Simulation summary

ZrSi2 in P21/m by r²SCAN+SOC => V/N 16.7 Å³ per atom [observed: ZrSi2 (Cmcm): volume 16.79 Å³/atom (diffraction)]
CaAgAs in I4/mmm by optB86b-vdW => V/N 21.8 Å³ per atom [observed: CaAgAs (P-62m): volume 21.32 Å³/atom (diffraction)]
AlZr3 in P63/mmc by DFT-r2SCAN => V/N 21.1 Å³ per atom [observed: AlZr3 (Pm-3m): volume 21.18 Å³/atom (diffraction)]
CdMg3S2Te2 in Cmm2 by DFT-r2SCAN => V/N 28.3 Å³ per atom